Relaxed structures from a DFT study of Ni on Y's site in YOF (R-3m)

They can include metastable forms and reference structures, such as a clean host or a free molecule. Learned potentials proposed many of the starting structures, and made any amorphous part.

A periodic cell (F22NiO22Y21, charge -3), relaxed in HSE06:
66
Lattice="7.5924 -6.5752 0 -7.5924 -2.1917 6.2998 -1.8981 -7.6711 -6.2998" pbc="T T T"
F 0.091 -8.834 -5.685
Y 1.911 -9.851 -4.559
Y -1.855 -9.784 -4.556
Y 3.753 -13.143 -4.531
O -1.993 -7.607 -4.537
O 0.04 -10.984 -4.028
O 3.83 -10.955 -4.042
O 1.986 -9.915 -2.368
Ni -0.978 -8.193 -2.37
O -3.981 -6.482 -2.352
O 0.013 -13.137 -2.274
O -5.723 -9.882 -2.328
O -1.892 -9.833 -2.34
O 5.69 -9.843 -2.299
O 0.012 -6.602 -2.286
Y -3.763 -10.881 -1.764
Y 0.022 -10.849 -1.773
Y 1.829 -7.752 -1.765
Y 3.815 -11.021 -1.745
Y -5.656 -7.653 -1.729
Y 5.661 -7.67 -1.721
Y -0.05 -4.459 -1.707
F -1.9 -11.959 -0.781
F -5.649 -12.061 -0.725
F -7.589 -8.792 -0.688
F 3.723 -8.81 -0.705
F 1.883 -5.476 -0.705
F -0.022 -2.19 -0.685
F 1.863 -11.989 -0.621
F -3.994 -8.86 -0.593
F -1.912 -5.275 -0.575
F 0.483 -9.076 -0.357
F -1.841 -14.062 0.593
F 5.538 -7.738 0.614
F -3.749 -11 0.697
F -5.751 -7.608 0.721
F 0.049 -4.379 0.73
F 3.782 -4.391 0.666
F -0.073 -11.101 0.8
F 1.957 -7.568 0.754
F -3.854 -4.377 0.766
F -1.876 -7.659 0.861
Y 3.765 -8.773 1.735
Y -3.778 -8.744 1.717
Y -1.899 -5.476 1.731
Y -1.898 -12.061 1.764
Y -7.634 -8.836 1.767
Y -0.042 -8.738 1.778
Y -5.755 -5.491 1.773
Y 1.911 -5.474 1.777
O -5.635 -9.858 2.251
O -1.912 -9.86 2.325
O 1.845 -9.864 2.318
O -3.828 -6.557 2.314
O 3.779 -6.605 2.308
O 0.016 -6.55 2.33
O -1.894 -3.265 2.288
O -7.617 -6.628 2.374
O -3.8 -8.759 4.015
O -0.022 -8.749 4.041
O -5.716 -5.476 4.033
O -1.899 -5.47 3.997
Y -3.805 -6.574 4.552
Y 0.01 -6.53 4.581
Y -5.709 -3.284 4.559
F -1.906 -7.64 5.607

A periodic cell (F22NiO22Y21, charge -1), relaxed in HSE06 with forces of up to 0.15 eV/Å left:
66
Lattice="7.5924 -6.5752 0 -7.5924 -2.1917 6.2998 -1.8981 -7.6711 -6.2998" pbc="T T T"
F -0.014 -8.787 -5.614
Y -1.889 -9.899 -4.575
Y 1.923 -9.873 -4.544
Y 3.799 -13.172 -4.45
O 0.032 -10.975 -3.982
O 3.811 -10.946 -4.004
O 1.918 -7.678 -4.019
O -1.824 -7.717 -3.917
O 0.007 -13.165 -2.282
O -1.871 -9.85 -2.319
O 1.915 -9.855 -2.269
O 5.689 -9.847 -2.305
Ni -1.115 -8.134 -2.273
O -0.004 -6.623 -2.319
O -4.024 -6.467 -2.331
Y 1.932 -7.67 -1.751
Y 0.031 -10.992 -1.735
Y 3.814 -11.008 -1.712
Y -3.791 -10.901 -1.728
Y -5.666 -7.692 -1.722
Y 5.682 -7.667 -1.728
Y -0.068 -4.432 -1.716
F -0.09 -8.734 -0.763
F -5.697 -12.057 -0.666
F -1.877 -12.063 -0.699
F -7.597 -8.788 -0.676
F 1.89 -5.502 -0.7
F -0.028 -2.213 -0.684
F 1.827 -12.021 -0.611
F -3.985 -8.867 -0.6
F 3.827 -8.737 -0.65
F -1.905 -5.279 -0.58
F -1.9 -14.301 0.715
F -3.764 -11.01 0.702
F -0.043 -10.915 0.707
F 1.84 -7.709 0.658
F -5.739 -7.627 0.73
F 5.761 -7.634 0.727
F -3.864 -4.372 0.737
F 0.07 -4.383 0.726
F 3.801 -4.406 0.718
F -1.914 -7.657 0.873
Y -7.568 -8.764 1.722
Y -3.774 -8.739 1.702
Y -0.054 -8.74 1.75
Y -1.912 -5.504 1.728
Y -1.915 -12.051 1.762
Y 3.773 -8.793 1.751
Y -5.725 -5.474 1.774
Y 1.912 -5.5 1.762
O -1.917 -9.872 2.324
O 1.852 -9.859 2.314
O -7.615 -6.588 2.32
O -3.833 -6.55 2.332
O 0.012 -6.557 2.328
O 3.768 -6.638 2.275
O -1.888 -3.287 2.292
O -3.797 -8.759 4.003
O -0.022 -8.762 4.015
O -5.729 -5.483 4.037
O -1.904 -5.46 4.016
O -3.819 -2.24 3.983
Y -3.801 -6.565 4.574
Y -0.015 -6.569 4.571
Y -5.715 -3.294 4.561
F -1.913 -7.659 5.603

A periodic cell (F22NiO22Y21, charge +1, net moment 2 μB), relaxed in HSE06 with forces of up to 0.12 eV/Å left:
66
Lattice="7.5924 -6.5752 0 -7.5924 -2.1917 6.2998 -1.8981 -7.6711 -6.2998" pbc="T T T"
F -0.049 -8.772 -5.594
Y 3.71 -13.116 -4.649
Y -1.897 -9.953 -4.628
Y 1.891 -9.848 -4.534
O -1.906 -7.648 -4.114
O 3.768 -11.045 -3.969
O 1.871 -7.63 -3.979
O 1.952 -14.19 -3.933
O -0.031 -10.935 -3.917
O 1.96 -9.865 -2.316
O 5.683 -9.837 -2.342
O -1.891 -9.491 -2.339
Ni -1.894 -7.674 -2.33
O -3.471 -6.764 -2.323
O -0.306 -6.786 -2.333
O 0.024 -13.154 -2.238
Y 5.689 -7.654 -1.763
Y 3.873 -10.963 -1.716
Y -3.856 -10.936 -1.717
Y 0.078 -10.924 -1.691
Y -5.654 -7.726 -1.705
Y 1.901 -7.723 -1.712
Y -0.061 -4.39 -1.708
F 1.76 -5.557 -0.858
F 2.048 -12.097 -0.826
F -1.916 -11.877 -0.829
F -5.704 -12.009 -0.674
F -7.547 -8.782 -0.677
F 3.801 -8.804 -0.687
F -0.045 -2.222 -0.688
F -4.011 -8.922 -0.569
F -1.888 -5.231 -0.572
F 0.24 -8.91 -0.547
F -1.877 -14.197 0.643
F 0.023 -11.157 0.681
F 5.701 -7.662 0.699
F -5.735 -7.588 0.704
F 2.001 -7.571 0.739
F 0.104 -4.375 0.725
F 3.687 -4.386 0.671
F -3.791 -11.061 0.782
F -1.906 -7.65 0.785
F -3.846 -4.362 0.771
Y -1.894 -12.066 1.749
Y -3.75 -8.753 1.73
Y 3.786 -8.768 1.746
Y -7.507 -8.723 1.66
Y -0.029 -8.718 1.728
Y -1.922 -5.516 1.744
Y -5.704 -5.467 1.793
Y 1.898 -5.476 1.828
O -1.868 -9.879 2.278
O 1.851 -9.837 2.289
O -3.828 -6.58 2.324
O 0.009 -6.545 2.324
O -1.846 -3.283 2.336
O -7.59 -6.652 2.381
O -3.789 -8.791 4.017
O -0.024 -8.731 4.037
O -5.727 -5.455 4.026
O -1.937 -5.477 4.029
O -3.834 -2.206 3.958
Y -3.834 -6.581 4.546
Y -5.73 -3.276 4.538
Y -0.018 -6.54 4.554
F -1.933 -7.646 5.646

A periodic cell (F22NiO22Y21, charge +3), relaxed in HSE06 with forces of up to 0.16 eV/Å left:
66
Lattice="7.5924 -6.5752 0 -7.5924 -2.1917 6.2998 -1.8981 -7.6711 -6.2998" pbc="T T T"
F -0.139 -8.715 -5.489
Y 3.633 -13.065 -4.815
Y -1.919 -9.912 -4.629
Y 1.857 -9.827 -4.508
O 1.878 -7.606 -3.998
O -2.078 -7.541 -4.039
O 1.994 -14.159 -3.876
O 3.742 -11.086 -3.889
O -0.036 -10.974 -3.949
O -2.576 -7.28 -2.742
O 5.696 -9.771 -2.334
O -1.63 -9.512 -2.29
O -0.181 -6.945 -2.268
O -0.027 -13.185 -2.246
O 1.911 -9.811 -2.247
Y 5.695 -7.61 -1.788
Y -3.936 -10.97 -1.658
Y 0.113 -11.023 -1.72
Y 3.864 -10.779 -1.663
Y -5.828 -7.811 -1.66
Y 1.986 -7.667 -1.723
Y -0.087 -4.329 -1.672
Ni -1.415 -7.953 -1.611
F 2.283 -12.262 -1.083
F -1.938 -11.852 -0.845
F 1.736 -5.54 -0.812
F -7.618 -8.804 -0.651
F -3.933 -8.805 -0.684
F 3.815 -8.729 -0.69
F -1.973 -5.345 -0.702
F -0.035 -2.193 -0.673
F -5.784 -11.993 -0.622
F -0.036 -8.763 -0.571
F -1.936 -14.159 0.619
F 0.112 -11.197 0.592
F 3.674 -4.383 0.638
F -5.799 -7.579 0.681
F -1.92 -7.613 0.699
F 1.969 -7.608 0.739
F 5.685 -7.635 0.665
F -0.01 -4.351 0.717
F -3.851 -4.307 0.748
F -3.822 -11.057 0.77
Y -1.902 -12.064 1.745
Y -7.553 -8.735 1.667
Y -3.761 -8.738 1.689
Y -1.946 -5.473 1.732
Y -0.019 -8.694 1.777
Y 3.785 -8.748 1.782
Y -5.719 -5.474 1.816
Y 1.864 -5.48 1.791
O -1.861 -9.864 2.234
O 1.834 -9.844 2.306
O -3.84 -6.564 2.289
O -0.037 -6.518 2.312
O -7.631 -6.691 2.426
O -1.836 -3.216 2.406
O -3.785 -8.756 3.972
O -0.04 -8.7 4.026
O -5.762 -5.461 4.021
O -1.999 -5.446 4.019
O -3.889 -2.238 3.992
Y -3.874 -6.563 4.519
Y -0.077 -6.504 4.544
Y -5.775 -3.291 4.547
F -1.969 -7.618 5.581

A periodic cell (F22NiO22Y21, net moment 1 μB), relaxed in HSE06 with forces of up to 0.16 eV/Å left:
66
Lattice="7.5924 -6.5752 0 -7.5924 -2.1917 6.2998 -1.8981 -7.6711 -6.2998" pbc="T T T"
F -0.03 -8.781 -5.611
Y -1.894 -9.929 -4.624
Y 3.758 -13.147 -4.47
Y 1.911 -9.867 -4.534
O 0.005 -10.967 -3.957
O 3.798 -10.941 -4.007
O 1.896 -7.665 -3.997
O -1.819 -7.717 -3.887
O 0.017 -13.168 -2.273
O -5.713 -9.908 -2.315
O 1.912 -9.859 -2.255
O 5.693 -9.852 -2.307
O -1.836 -9.748 -2.328
O -0.072 -6.705 -2.332
O -3.984 -6.486 -2.341
Ni -1.204 -8.082 -2.221
Y 0.07 -11.024 -1.709
Y 3.827 -11.019 -1.711
Y -3.829 -10.922 -1.714
Y -5.646 -7.695 -1.731
Y 1.982 -7.691 -1.729
Y 5.688 -7.661 -1.734
Y -0.068 -4.399 -1.714
F -0.123 -8.718 -0.758
F -5.697 -12.044 -0.666
F -1.887 -12.019 -0.729
F -7.593 -8.788 -0.678
F 3.836 -8.731 -0.65
F 1.848 -5.535 -0.739
F -0.031 -2.221 -0.687
F 1.858 -12.032 -0.615
F -3.943 -8.868 -0.619
F -1.885 -5.311 -0.598
F -1.899 -14.304 0.718
F -3.781 -11.003 0.714
F -0.031 -10.929 0.698
F 1.837 -7.719 0.655
F -5.722 -7.641 0.714
F 5.784 -7.626 0.739
F -3.834 -4.368 0.737
F 0.071 -4.383 0.715
F 3.76 -4.396 0.714
F -1.91 -7.655 0.877
Y -7.543 -8.747 1.663
Y -3.766 -8.742 1.703
Y -1.915 -5.507 1.732
Y -1.917 -12.05 1.763
Y 3.78 -8.794 1.752
Y -0.048 -8.744 1.761
Y -5.713 -5.47 1.778
Y 1.902 -5.504 1.767
O -1.911 -9.879 2.321
O 1.863 -9.861 2.313
O -7.602 -6.616 2.331
O -3.837 -6.554 2.331
O 0.012 -6.555 2.334
O 3.764 -6.633 2.268
O -1.86 -3.279 2.317
O -3.791 -8.763 4.002
O -0.021 -8.757 4.019
O -5.734 -5.483 4.042
O -1.915 -5.461 4.021
Y -3.806 -6.566 4.571
Y -0.022 -6.567 4.57
Y -5.714 -3.292 4.553
F -1.923 -7.655 5.614

A periodic cell (F22NiO22Y21, charge +2, net moment 5 μB), relaxed in HSE06 with forces of up to 0.16 eV/Å left:
66
Lattice="7.5924 -6.5752 0 -7.5924 -2.1917 6.2998 -1.8981 -7.6711 -6.2998" pbc="T T T"
F -0.023 -8.809 -5.626
Y 3.753 -13.146 -4.798
Y 1.87 -9.861 -4.521
O -1.979 -7.686 -4.101
O 1.842 -7.654 -3.987
O 2.061 -14.158 -3.866
O 3.798 -11.167 -3.893
O -0.127 -10.861 -3.844
O 5.69 -9.814 -2.353
O 1.971 -9.87 -2.324
O -0.224 -6.748 -2.274
O 0.04 -13.174 -2.247
Ni -1.778 -7.605 -2.193
O -1.815 -9.409 -2.041
O -3.4 -6.778 -2.008
Y 5.678 -7.641 -1.822
Y -3.933 -11.017 -1.684
Y 3.875 -10.879 -1.676
Y -5.724 -7.78 -1.66
Y 1.927 -7.709 -1.717
Y -0.04 -4.384 -1.727
Y 0.153 -10.985 -1.639
F -1.926 -11.848 -0.902
F 1.798 -5.539 -0.865
F 2.08 -12.11 -0.816
F -5.732 -12.045 -0.703
F -7.589 -8.804 -0.678
F 3.774 -8.791 -0.698
F -0.045 -2.197 -0.735
F -4.013 -8.986 -0.574
F -1.874 -5.196 -0.57
F 0.292 -8.921 -0.528
F -1.908 -14.163 0.587
F 5.65 -7.689 0.605
F 0.01 -11.215 0.664
F -5.758 -7.62 0.692
F -1.906 -7.627 0.742
F 3.667 -4.364 0.694
F 0.144 -4.342 0.685
F -3.817 -11.162 0.795
F 2.052 -7.515 0.779
F -3.812 -4.331 0.8
Y -0.021 -2.227 1.52
Y -1.893 -12.088 1.749
Y -7.569 -8.773 1.657
Y -3.776 -8.758 1.708
Y -0.032 -8.699 1.712
Y -1.921 -5.501 1.732
Y 3.789 -8.749 1.751
Y -5.719 -5.482 1.768
Y 1.905 -5.445 1.83
O -1.878 -9.874 2.227
O 1.837 -9.837 2.256
O -3.833 -6.584 2.292
O 0.012 -6.512 2.302
O -7.615 -6.693 2.371
O -1.782 -3.212 2.388
O -3.798 -8.794 3.976
O -0.042 -8.71 4.003
O -5.743 -5.455 3.987
O -1.966 -5.492 4
O -3.869 -2.226 3.954
Y -3.869 -6.593 4.514
Y -0.031 -6.525 4.526
Y -5.759 -3.28 4.499
F -1.966 -7.638 5.588

A periodic cell (F22NiO22Y21, charge +1, net moment 4 μB), relaxed in DD-RSH-CAM with forces of up to 0.13 eV/Å left:
66
Lattice="7.5924 -6.5752 0 -7.5924 -2.1917 6.2998 -1.8981 -7.6711 -6.2998" pbc="T T T"
F -0.014 -8.8 -5.592
Y 3.751 -13.133 -4.821
Y -1.895 -9.892 -4.623
Y 1.89 -9.864 -4.536
O -1.983 -7.61 -4.15
O 1.868 -7.638 -3.999
O 2.053 -14.141 -3.869
O 3.789 -11.148 -3.9
O -0.017 -10.94 -3.938
O 0.012 -13.159 -2.252
O 1.944 -9.845 -2.332
O 5.681 -9.824 -2.336
O -1.821 -9.572 -2.293
Ni -1.747 -7.761 -2.293
O -0.212 -6.791 -2.275
O -3.366 -6.841 -2
Y 5.692 -7.655 -1.788
Y -3.838 -10.938 -1.727
Y 0.044 -10.911 -1.706
Y 3.842 -10.868 -1.677
Y -5.749 -7.756 -1.658
Y 1.887 -7.691 -1.729
Y -0.057 -4.407 -1.698
F 2.075 -12.115 -0.858
F -1.931 -11.901 -0.842
F 1.794 -5.529 -0.83
F -5.696 -12.019 -0.701
F -7.582 -8.796 -0.668
F 3.764 -8.789 -0.71
F -0.039 -2.199 -0.692
F -1.91 -5.2 -0.566
F -4.051 -8.954 -0.548
F 0.277 -8.913 -0.518
F -1.906 -14.139 0.589
F 5.628 -7.676 0.627
F 3.718 -4.39 0.64
F 0.016 -11.192 0.66
F -5.784 -7.588 0.701
F 0.094 -4.349 0.724
F -3.794 -11.12 0.809
F -1.914 -7.639 0.812
F 2.049 -7.538 0.78
F -3.857 -4.33 0.774
Y -7.567 -8.758 1.685
Y -3.766 -8.756 1.728
Y -0.032 -8.71 1.728
Y -1.92 -5.49 1.734
Y -1.89 -12.082 1.757
Y 3.788 -8.758 1.757
Y -5.729 -5.471 1.786
Y 1.916 -5.452 1.815
O -1.871 -9.883 2.262
O 1.838 -9.84 2.288
O -3.844 -6.567 2.298
O 0.017 -6.526 2.303
O -1.847 -3.243 2.338
O -7.622 -6.672 2.391
O -3.793 -8.778 3.993
O -0.029 -8.721 4.014
O -5.744 -5.459 4.01
O -1.941 -5.469 3.993
O -3.856 -2.205 3.959
Y -3.849 -6.561 4.516
Y -0.025 -6.523 4.527
Y -5.745 -3.288 4.535
F -1.933 -7.638 5.574

A periodic cell (F22NiO22Y21, net moment 3 μB), relaxed in DD-RSH-CAM with forces of up to 0.13 eV/Å left:
66
Lattice="7.5924 -6.5752 0 -7.5924 -2.1917 6.2998 -1.8981 -7.6711 -6.2998" pbc="T T T"
F 0.037 -8.826 -5.63
Y 3.769 -13.157 -4.63
Y -1.892 -9.903 -4.623
Y 1.904 -9.868 -4.534
O -1.899 -7.662 -4.252
O 3.781 -11.058 -3.961
O 1.866 -7.649 -3.971
O 1.957 -14.201 -3.935
O -0.026 -10.936 -3.929
Ni -1.891 -7.682 -2.38
O -5.718 -9.873 -2.333
O 1.939 -9.881 -2.32
O 5.684 -9.866 -2.32
O -1.888 -9.538 -2.313
O -3.506 -6.757 -2.285
O -0.271 -6.77 -2.298
O 0.034 -13.146 -2.241
Y 3.86 -11.007 -1.712
Y -3.811 -10.914 -1.727
Y 0.033 -10.901 -1.702
Y -5.622 -7.709 -1.704
Y 1.868 -7.725 -1.714
Y 5.677 -7.68 -1.741
Y -0.063 -4.442 -1.699
F 2.021 -12.089 -0.776
F -1.91 -11.894 -0.809
F 1.787 -5.558 -0.803
F -5.664 -12.036 -0.704
F -7.555 -8.788 -0.673
F 3.765 -8.828 -0.699
F -0.038 -2.22 -0.681
F -4.023 -8.938 -0.537
F 0.255 -8.923 -0.52
F -1.895 -5.228 -0.54
F -1.876 -14.135 0.621
F 0.009 -11.133 0.715
F 5.626 -7.709 0.667
F -5.738 -7.604 0.723
F 0.095 -4.376 0.738
F 3.708 -4.387 0.679
F -3.787 -11.069 0.796
F 1.994 -7.595 0.765
F -3.847 -4.371 0.792
F -1.903 -7.662 0.884
Y -7.553 -8.761 1.674
Y -1.897 -12.077 1.768
Y -3.767 -8.762 1.755
Y 3.784 -8.776 1.751
Y -0.026 -8.739 1.753
Y -5.715 -5.486 1.802
Y -1.906 -5.51 1.761
Y 1.911 -5.474 1.824
O -1.88 -9.894 2.309
O 1.856 -9.858 2.314
O -3.828 -6.578 2.343
O 0.03 -6.554 2.335
O -1.847 -3.277 2.336
O -7.599 -6.661 2.384
O -3.795 -8.789 4.031
O -0.024 -8.748 4.045
O -5.727 -5.477 4.04
O -1.908 -5.487 4.027
Y -3.818 -6.577 4.563
Y 0.007 -6.548 4.563
Y -5.716 -3.29 4.554
F -1.92 -7.659 5.649

A periodic cell (F22NiO22Y21, charge -2, net moment 1 μB), relaxed in DD-RSH-CAM with forces of up to 0.12 eV/Å left:
66
Lattice="7.5924 -6.5752 0 -7.5924 -2.1917 6.2998 -1.8981 -7.6711 -6.2998" pbc="T T T"
F 0.045 -8.809 -5.649
Y -1.868 -9.868 -4.559
Y 1.924 -9.866 -4.554
Y 3.802 -13.161 -4.498
O -1.891 -7.671 -4.137
O 0.05 -10.994 -4.016
O 3.833 -10.943 -4.022
O 1.951 -7.671 -4.044
O -4.024 -6.457 -2.356
O 0.014 -13.157 -2.289
O -1.894 -9.953 -2.329
O 1.948 -9.874 -2.311
O 5.7 -9.839 -2.316
Ni -1.151 -8.103 -2.295
O 0.082 -6.535 -2.315
Y 0.025 -10.942 -1.763
Y 1.895 -7.686 -1.774
Y 3.816 -11 -1.736
Y -3.783 -10.921 -1.748
Y -5.663 -7.675 -1.736
Y 5.684 -7.667 -1.741
Y -0.038 -4.416 -1.724
F -5.678 -12.066 -0.703
F -1.885 -12.06 -0.709
F -7.596 -8.796 -0.687
F 3.797 -8.761 -0.688
F 1.923 -5.477 -0.679
F -0.013 -2.179 -0.686
F 1.847 -12.004 -0.62
F -4.001 -8.876 -0.6
F 0.073 -8.824 -0.625
F -1.899 -5.249 -0.582
F -1.877 -14.218 0.665
F -3.758 -11.008 0.691
F -0.041 -10.97 0.727
F 1.897 -7.671 0.686
F 5.671 -7.685 0.672
F -5.742 -7.621 0.715
F -3.855 -4.371 0.737
F 0.066 -4.371 0.718
F 3.818 -4.392 0.69
F -1.902 -7.647 0.902
Y -1.898 -12.054 1.739
Y -7.579 -8.781 1.744
Y 3.786 -8.783 1.728
Y -3.769 -8.741 1.704
Y -0.036 -8.744 1.729
Y -1.901 -5.489 1.724
Y 1.925 -5.493 1.75
Y -5.731 -5.476 1.758
O -1.908 -9.869 2.308
O 1.859 -9.859 2.3
O -7.611 -6.579 2.317
O 0.03 -6.555 2.313
O 3.78 -6.627 2.276
O -3.833 -6.548 2.316
O -1.898 -3.285 2.277
O -3.791 -8.758 3.999
O -0.013 -8.756 4.006
O -5.712 -5.471 4.022
O -1.896 -5.481 3.996
O -3.818 -2.224 3.966
Y -5.706 -3.286 4.548
Y -3.799 -6.571 4.557
Y 0.004 -6.558 4.562
F -1.895 -7.662 5.595

A periodic cell (F22NiO22Y21, charge -1), relaxed in DD-RSH-CAM with forces of up to 0.14 eV/Å left:
66
Lattice="7.5924 -6.5752 0 -7.5924 -2.1917 6.2998 -1.8981 -7.6711 -6.2998" pbc="T T T"
F -0.008 -8.79 -5.618
Y -1.887 -9.9 -4.579
Y 3.802 -13.173 -4.453
Y 1.923 -9.875 -4.542
O 0.035 -10.977 -3.983
O 3.816 -10.944 -4.005
O 1.918 -7.68 -4.02
O -1.821 -7.72 -3.937
O 0.007 -13.167 -2.283
O -1.863 -9.861 -2.325
O 1.909 -9.852 -2.269
O 5.689 -9.851 -2.304
Ni -1.148 -8.115 -2.253
O 0.008 -6.625 -2.323
O -4.044 -6.455 -2.338
Y 1.937 -7.668 -1.754
Y 0.03 -10.998 -1.737
Y 3.805 -10.999 -1.714
Y -3.786 -10.908 -1.735
Y -5.67 -7.692 -1.726
Y 5.686 -7.668 -1.732
Y -0.061 -4.431 -1.72
F -0.094 -8.732 -0.775
F -5.694 -12.06 -0.665
F -1.874 -12.066 -0.698
F -7.598 -8.791 -0.678
F 3.826 -8.732 -0.652
F 1.895 -5.505 -0.698
F -0.027 -2.21 -0.685
F 1.823 -12.021 -0.606
F -3.999 -8.878 -0.592
F -1.905 -5.259 -0.573
F -1.896 -14.295 0.713
F -3.762 -11.013 0.702
F -0.044 -10.913 0.705
F 1.837 -7.71 0.657
F -5.74 -7.628 0.732
F 5.755 -7.639 0.725
F -3.866 -4.37 0.738
F 0.071 -4.383 0.725
F 3.803 -4.406 0.717
F -1.913 -7.656 0.913
Y -7.569 -8.764 1.72
Y -3.776 -8.742 1.713
Y -1.911 -5.497 1.738
Y -1.912 -12.047 1.763
Y 3.772 -8.799 1.751
Y -0.052 -8.746 1.753
Y -5.726 -5.471 1.777
Y 1.914 -5.496 1.761
O -1.917 -9.875 2.326
O 1.854 -9.858 2.318
O -7.616 -6.589 2.319
O 0.018 -6.559 2.328
O 3.767 -6.643 2.273
O -3.836 -6.55 2.33
O -1.888 -3.281 2.29
O -3.796 -8.758 4.006
O -0.018 -8.762 4.015
O -5.725 -5.486 4.036
O -1.902 -5.464 4.016
O -3.816 -2.238 3.983
Y -3.798 -6.562 4.57
Y -0.017 -6.569 4.567
Y -5.711 -3.301 4.56
F -1.91 -7.662 5.596

A periodic cell (F22NiO22Y21, charge -1, net moment 2 μB), relaxed in DD-RSH-CAM:
66
Lattice="7.5924 -6.5752 0 -7.5924 -2.1917 6.2998 -1.8981 -7.6711 -6.2998" pbc="T T T"
F 0.049 -8.82 -5.617
Y 3.786 -13.166 -4.571
Y -1.89 -9.871 -4.574
Y 1.914 -9.869 -4.545
O -1.905 -7.654 -4.222
O -0.001 -10.956 -3.969
O 3.797 -11.017 -3.981
O 1.902 -7.667 -3.996
O 0.026 -13.146 -2.257
O -5.714 -9.871 -2.328
O 1.922 -9.884 -2.328
O 5.688 -9.869 -2.303
O -1.871 -9.717 -2.317
O -3.714 -6.652 -2.295
O -0.086 -6.691 -2.298
Ni -1.888 -7.674 -2.224
Y 3.828 -11.022 -1.728
Y -3.775 -10.903 -1.744
Y -0.008 -10.898 -1.726
Y -5.631 -7.682 -1.721
Y 1.86 -7.707 -1.731
Y 5.682 -7.684 -1.731
Y -0.047 -4.466 -1.712
F -1.908 -11.96 -0.765
F 1.958 -12.051 -0.698
F -5.665 -12.04 -0.712
F -7.584 -8.801 -0.673
F 3.762 -8.815 -0.699
F 1.852 -5.524 -0.728
F -0.02 -2.191 -0.675
F -3.981 -8.904 -0.565
F -1.902 -5.302 -0.578
F 0.221 -8.909 -0.533
F -1.874 -14.145 0.631
F -0.017 -11.087 0.734
F 5.624 -7.716 0.668
F -5.742 -7.623 0.718
F 0.06 -4.376 0.726
F 3.757 -4.379 0.68
F -3.774 -11.045 0.764
F 1.961 -7.625 0.753
F -3.833 -4.372 0.778
F -1.9 -7.668 0.864
Y -7.573 -8.779 1.727
Y -3.773 -8.765 1.745
Y 3.782 -8.777 1.75
Y -0.025 -8.748 1.747
Y -1.902 -5.502 1.747
Y -1.898 -12.076 1.768
Y -5.717 -5.491 1.781
Y 1.908 -5.478 1.793
O -1.892 -9.889 2.317
O 1.861 -9.869 2.316
O -3.825 -6.574 2.33
O 0.027 -6.558 2.327
O 3.817 -6.558 2.326
O -1.87 -3.285 2.319
O -7.601 -6.631 2.362
O -3.794 -8.777 4.025
O -0.019 -8.755 4.026
O -5.719 -5.488 4.037
O -1.899 -5.487 4.014
Y -3.803 -6.575 4.562
Y 0.009 -6.562 4.569
Y -5.709 -3.293 4.562
F -1.903 -7.668 5.643

A periodic cell (F22NiO22Y21, charge +1, net moment 2 μB), relaxed in DD-RSH-CAM with forces of up to 0.13 eV/Å left:
66
Lattice="7.5924 -6.5752 0 -7.5924 -2.1917 6.2998 -1.8981 -7.6711 -6.2998" pbc="T T T"
F -0.1 -8.746 -5.545
Y 3.668 -13.1 -4.682
Y -1.908 -9.984 -4.611
Y 1.886 -9.832 -4.532
O -1.946 -7.607 -4.243
O 3.748 -11.034 -3.974
O 1.886 -7.619 -3.984
O 1.935 -14.187 -3.935
O -0.022 -10.952 -3.928
O -3.388 -6.81 -2.412
O 1.946 -9.855 -2.32
O 5.684 -9.842 -2.347
O -1.871 -9.532 -2.346
O -0.269 -6.791 -2.333
O 0.016 -13.162 -2.241
Ni -1.826 -7.719 -2.176
Y 5.692 -7.663 -1.754
Y 3.873 -10.959 -1.737
Y -3.844 -10.928 -1.715
Y 0.064 -10.928 -1.7
Y -5.658 -7.731 -1.717
Y 1.898 -7.715 -1.713
Y -0.058 -4.397 -1.704
F 2.085 -12.121 -0.889
F 1.764 -5.553 -0.868
F -1.918 -11.878 -0.836
F -5.72 -11.978 -0.651
F -7.531 -8.789 -0.661
F 3.794 -8.815 -0.697
F -0.051 -2.236 -0.678
F -4.01 -8.905 -0.569
F -1.901 -5.227 -0.568
F 0.231 -8.91 -0.539
F -1.87 -14.141 0.624
F 0.041 -11.17 0.667
F 5.666 -7.685 0.691
F -5.739 -7.568 0.703
F 1.994 -7.578 0.741
F 0.095 -4.383 0.734
F 3.683 -4.387 0.658
F -3.78 -11.051 0.785
F -1.905 -7.652 0.798
F -3.866 -4.364 0.775
Y -1.889 -12.063 1.745
Y -3.744 -8.761 1.737
Y 3.78 -8.773 1.742
Y -7.486 -8.695 1.678
Y -0.023 -8.717 1.741
Y -5.701 -5.459 1.804
Y -1.935 -5.514 1.752
Y 1.886 -5.485 1.83
O -1.857 -9.882 2.285
O 1.848 -9.832 2.307
O -3.831 -6.585 2.331
O -0.003 -6.546 2.335
O -1.857 -3.296 2.339
O -7.579 -6.637 2.393
O -3.781 -8.791 4.017
O -0.023 -8.73 4.047
O -1.944 -5.473 4.036
O -5.719 -5.448 4.033
O -3.829 -2.205 3.955
Y -3.836 -6.579 4.548
Y -0.018 -6.537 4.566
Y -5.731 -3.272 4.552
F -1.933 -7.647 5.643
